* spinel ZnCr2S4: BLYP (remark: without LO-TO splitting) highest optical phonon frequency at Γ 353 cm-1
* Sc5Pb3 [P63/mcm]: r2SCAN+D4 net magnetization 0.05 μB per atom
* empressite (AgTe): OFR2 average volume per atom 25.6 Å3/atom [measured: volume = 25.74 Å³/atom (diffraction)]
* orthorhombic SrBi2Nb2O9, using the r²SCAN-relaxed structure: TASK calculated direct band gap 3.25 eV [measured: band gap = 3.43 eV (powder, UV-visible absorption edge)]